PBE+D3(BJ) gives In$_{8}$N$_{5}$P$_{3}$ in P3m1 a computed band gap of 0.00 eV.

LDA (VWN) gives Au$_{4}$InBi in R3 ((0001) plane strained biaxially by -1.5%) a computed band gap of 0.00 eV.

PBE gives CoAuIn4 in R-3m (-1.2% biaxial strain in the (10-10) plane) a computed band gap of 0.00 eV.

LDA predicts that Co$_{2}$ZrSi$_{2}$ in I4/mmm ((001) plane strained biaxially by +3%) has a computed band gap of 0.00 eV.

HSE06@PBE gives Li$_{4}$CaB$_{2}$O$_{6}$ in Pnnm (+3% biaxial strain parallel to (100), zero out-of-plane strain) a computed band gap of 6.15 eV.

r2SCAN+rVV10 predicts that a two-dimensional (2D) nanosheet of Pt$_{3}$S$_{3}$Te$_{2}$Se (biaxial in-plane strain ε = -1%) has a computed band gap of 1.28 eV.

PBE gives VMo$_{3}$Ge$_{4}$Si$_{4}$ in Imm2 ((001) plane strained biaxially by -1.2%) a computed band gap of 0.00 eV.

HSE06 gives ScPbAsBr$_{2}$ in P$\bar{6}$m2 a computed band gap of 1.59 eV.

LDA predicts that 2H-ZnS has a computed band gap of 2.04 eV. In experiments on ZnS (P63mc), the band gap is 3.91 eV (2H, 2 K, gap at Gamma).

PBEsol predicts that hexagonal CdTe in P6$_{3}$mc ((0001) plane strained biaxially by +0.8%) has a computed band gap of 0.71 eV. As measured, CdTe (P63mc) has a band gap of 1.47 eV (film, UV-Vis absorption).

optB88-vdW gives YB$_{6}$ in Pm$\bar{3}$m a computed band gap of 0.00 eV.

r2SCAN gives ZnSiN$_{2}$ in R3m (at a pressure of 5 GPa) a computed band gap of 1.28 eV.

HSE06 predicts that tetradymite-type Sb$_{2}$SeTe$_{2}$ ((0001) plane strained biaxially by -0.8%) has a computed band gap of 0.00 eV. Experimentally, unstrained Sb2SeTe2 (R-3m) has a band gap of 0.34 eV (296 K, optical transmission).

r2SCAN+rVV10 predicts that Ti2IrPtSi4 in Pm has a computed band gap of 0.00 eV.

HSE06@PBE gives Hf5S6Se4 in Cm (-2% biaxial strain in the (001) plane) a computed band gap of 1.03 eV. Measurements on unstrained HfS1.2Se0.8 (alloy, CdI2-type layered hexagonal, P-3m1) find a band gap of 1.66 eV (300 K, optical absorption).

PBEsol gives ScCdInC$_{2}$ in P$\bar{4}$m2 a computed band gap of 0.00 eV.

r2SCAN gives HfTiNbVN$_{4}$ in P2/m (lattice parameters set to HfTiTaNbN$_{4}$ values) (remark: doubtful) a computed band gap of 0.00 eV.

GW (G0W0@PBEsol) predicts that K$_{2}$TaNbO$_{6}$ in P4mm has a computed band gap of 2.78 eV. In the lab, KTa0.5Nb0.5O3 (alloy) shows a band gap of 3.6 eV.

HSE06@PBE predicts that HfC in P63mc (started as P63mc (form 1)) has a computed band gap of 1.53 eV.

r2SCAN+SOC predicts that wurtzite MgTe in P63mc (-1.5% biaxial strain in the (10-10) plane) has a computed band gap of 2.82 eV. Experimentally, unstrained MgTe (β, wurtzite, P63mc) has a band gap of 3.49 eV (direct).

r2SCANh predicts that CdI2-type SnSe$_{2}$ (at a pressure of 2 GPa) has a computed band gap of 0.83 eV. In experiments on SnSe2 (P-3m1) at ambient pressure, the band gap is 1.05 eV (approximate value).

PBE predicts that anatase-type SnO2 in I41/amd has a computed band gap of 1.27 eV. Experimentally, SnO2 (phase not stated) has a band gap of 3.5 eV (approximate value, undoped n-type).

PBEsol0 predicts that Ga3AsSb2 in I-4m2 (+1.2% uniaxial strain along [001]) has a computed band gap of 1.26 eV.

revPBE gives Sr$_{2}$TiMnO$_{6}$ in Fm$\bar{3}$m a computed band gap of 0.91 eV.

r2SCAN+rVV10 gives 2H-WTe$_{2}$ a computed band gap of 0.97 eV. When WTe2 (1T' monolayer, Pmn21) is measured, the band gap is 0.06 eV (monolayer, film, ARPES).

HSE06@PBE gives Be$_{3}$Zn$_{3}$S$_{4}$Se$_{2}$ in Cm (uniaxial strain ∥ [001]: +1%, transverse dimensions constant) a computed band gap of 3.88 eV.

PBE+D3(BJ) predicts that In$_{6}$AlP$_{3}$Sb$_{4}$ in Cm (at a pressure of 0.5 GPa) has a computed band gap of 0.00 eV.

PBEsol predicts that MgCu$_{3}$O$_{4}$ in Cm (at a pressure of 5 GPa) has a computed band gap of 0.00 eV.

optB88-vdW predicts that TaNb$_{3}$VN$_{5}$ in R3m (at a pressure of 4 GPa) has a computed band gap of 0.00 eV.

HSEsol predicts that a two-dimensional (2D) nanosheet of GeSSe (remark: doubtful: the step to a band edge, which was taken from another method's bands, may not hold here) has a computed band gap of 0.64 eV.

WC predicts that Cu$_{2}$Al$_{2}$SbPCl$_{2}$ in C2 has a computed band gap of 1.12 eV.

PBEsol predicts that Ba$_{4}$AlGa$_{3}$Si$_{4}$H$_{4}$ in P3m1 has a computed band gap of 0.45 eV.